Crystal  Symmetry  Method  Average volume per atom [Å³ per atom]  experiment
In4S3Te3  Cm  PET-OMat-S+D3(BJ) (machine-learned potential)  27  -
ReCoP  Pnma, orthorhombic  PBE  12  -
TiGeSb  P4/nmm, tetragonal  SevenNet-0 (machine-learned potential)  19  volume = 18.76 Å³/atom (295 K, diffraction)
In2AsN  P4/mmm, tetragonal  PET-OMAD-S (machine-learned potential)  18  -
Sc2VN3  P-3m1, trigonal  LDA  10  -
ordered CdS0.75Te0.25  R-3m, rhombohedral  r2SCAN  22  -
ordered AlAs0.25Sb0.75  P-43m, cubic  PET-OMat-S (machine-learned potential)  28  -
Al2MnCu  P4/mmm, tetragonal  PBEsol  13  -
cotunnite-type CaH2  Pnma  PET-OMat-S+D3(BJ) (machine-learned potential)  11  volume = 12.25 Å³/atom (150 K, diffraction)
Ta6GaGe  Pm-3, cubic  MACE-MPA-0 (machine-learned potential)  17  -
InGaNAs  P3m1, trigonal  PET-OMat-S (machine-learned potential)  20  -
Cu2ZnSnSeS3  P1  PBEsol  20  -